DFT results

formula, space group, case, measured, functional, remark, result
carbon, "Fd-3m, No. 227", -, "smallest direct gap = 7.4 eV (diamond, 300 K)", HSE, -, calculated direct band gap 6.972 eV
ZrNbO4, "C2/m, No. 12", -, -, r²SCAN, -, mean atomic volume 13 Å³ per atom
TiMo2SnSe8, "C2/m, No. 12", -, -, GFN1-xTB (tight binding), doubtful: it relaxed to a cell whose proportions differ from the given one's by over 8%, calculated energy gap 0.0 eV
WMo3Se4Te4, "Pm, No. 6", +0.75% biaxial strain parallel to (001), -, rev-vdW-DF2, -, longest W–neighbour distance in the first coordination sphere 2.734 angstrom; strain along the (001) plane normal -0.385 %
aluminum nitride, -, +1% biaxial strain parallel to (0001), "unstrained AlN (wurtzite, P63mc): static permittivity = 8.5 (approximate)", GGA-PBEsol, -, ε(0) 9
MgLaYO4, I4mm, -, -, WC, -, electron effective mass 0.53 m_0
MoSTe, "P3m1, No. 156", -0.5% biaxial strain parallel to (0001), -, PBE+D3(BJ), -, strain along the (0001) plane normal 0.217 %
TiSF2, "P4/mmm, No. 123", -, -, HSE, -, calculated direct band gap 0.713 eV
CuAl2-type Ta2Ni, -, -, -, GGA-PBE, -, density of electronic states g(E) within roughly 0.2 eV on either side of the Fermi level 0.982 states/eV per atom
NbCr2MoN4, Pmm2, -, -, GGA-PBEsol, -, a-axis lattice constant 2.782 angstrom; lattice constant b 5.444 angstrom; lattice constant c 4.807 angstrom; ρ 7.959 g/cm³; average distance from each atom to its closest neighbor 2.084 angstrom
MgZnSe2, "P3m1, No. 156", +0.8% biaxial strain parallel to (0001), -, GGA-PBEsol, without LO-TO splitting, highest phonon wavenumber at q = 0 (without LO–TO splitting) 289 cm^-1
W3MoS4Se4, "Pmm2, No. 25", -, -, HSE06@PBE, -, calculated direct band gap 1.305 eV
β-lithium gallate, -, -0.5% biaxial strain parallel to (010), unstrained LiGaO2 (Pna21): volume = 10.75 Å³/atom (diffraction), GGA-PBE, -, mean atomic volume 11 Å³ per atom
MnFe2Ni3, "Pmma, No. 51", "ε_[001] = -1.5%, uniaxial", -, GGA-PBE, -, a-axis lattice constant 5.115 angstrom; lattice constant b 2.571 angstrom; lattice constant c 10.56 angstrom; ρ 8.195 g/cm³; average distance from each atom to its closest neighbor 2.521 angstrom; minimum first-shell distance around Mn 2.535 angstrom
LaZn3B, "Pm-3m, No. 221", at a pressure of 4 GPa, -, r²SCAN, -, density of electronic states g(E) within roughly 0.2 eV on either side of the Fermi level 0.722 states/eV per atom
Bi2O2Se, I4/mmm, at 4.5 GPa, "Bi2O2Se (tetragonal anti-ThCr2Si2 type, I4/mmm) at ambient pressure: electron mass = 0.17 m_e (single crystal, in the basal plane, Shubnikov-de Haas)", GGA-PBEsol, -, electron effective mass 0.16 m_0
GaAl2Sb3, "Imm2, No. 44", "uniaxially strained by +2.25% along [010], zero transverse strain", -, GGA-PBEsol, doubtful, electron effective mass 0.05 m_0
K2LiTe3, "Cmcm, No. 63", -, -, GGA-PBEsol, -, density of electronic states g(E) within roughly 0.4 eV on either side of the Fermi level 0.348 states/eV per atom
In6N5P, "P3m1, No. 156", +1.6% biaxial strain parallel to (0001), -, PET-OMAD-S (machine-learned potential), -, mean atomic volume 17 Å³ per atom
NbMo3S8, "Imm2, No. 44", -, -, DFT-LDA, doubtful, density of electronic states g(E) within roughly 0.4 eV on either side of the Fermi level 0.240 states/eV per atom
CSi2, "C2/m, No. 12", -0.8% biaxial strain parallel to (100), -, GGA-PBE, -, longest Si–neighbour distance in the first coordination sphere 1.943 angstrom; strain along the (100) plane normal 0.501 %
PtRu3, "R-3m, No. 166", lattice fixed to that of PtNi3, -, GGA-PBEsol, -, density of electronic states g(E) within roughly 0.2 eV on either side of the Fermi level 0.839 states/eV per atom; ⟨vF⟩ 6.172 10⁵ m/s
SnSSe, "P-3m1, No. 164", -0.8% biaxial strain parallel to (0001), -, PET-OMat-S+D3(BJ) (machine-learned potential), -, strain energy 1.202 meV per atom; avg. in-plane stress (+ = tension) -1.050 GPa
B20 nickel monosilicide, -, -, "NiSi (Pnma): formation enthalpy = -20.6 kcal/mol, or -0.447 eV/atom (298 K)", GGA-PBEsol, -, formation enthalpy -0.5 eV per atom
GaAlSbBi, Pmm2, -, -, GGA-PBE, -, ρ 5.589 g/cm³; average distance from each atom to its closest neighbor 2.729 angstrom; a-axis lattice constant 4.478 angstrom; lattice constant b 4.482 angstrom; lattice constant c 6.327 angstrom; mean Sb-site bond distance (CN = 4) 2.716 angstrom
zircon (ZrSiO4), -, -1.5% biaxial strain parallel to (100), -, PW91, -, hole effective mass (harmonic mean over directions) 2.342 m_0
CdZn2Se3, "P63mc, No. 186", -, -, PET-OMat-S (machine-learned potential), -, mean atomic volume 26 Å³ per atom
niobium dioxide, "P42/mnm, No. 136", lattice fixed to that of RuO2, -, MACE-MPA-0 (machine-learned potential), -, softest optical mode frequency at q = 0 (negative if unstable) -124.4 cm^-1
Si6C5Ge, "P3m1, No. 156", -, -, DFT-LDA, -, density of electronic states g(E) within roughly 0.4 eV on either side of the Fermi level 0.166 states/eV per atom
Mg4HfN4, "P-43m, No. 215", -, -, PET-OMAD-S (machine-learned potential), without LO-TO splitting, highest phonon wavenumber at q = 0 (without LO–TO splitting) 675 cm^-1
Sr2ScTaO6, "P4/mmm, No. 123", +3.6% shear deformation between [110] and [001], -, GGA-PBE, -, strain energy 3.665 meV per atom; shear stress component 2.437 GPa
SiGe, "Imm2, No. 44", -, -, GGA-PBE, -, formation enthalpy 0.0 eV per atom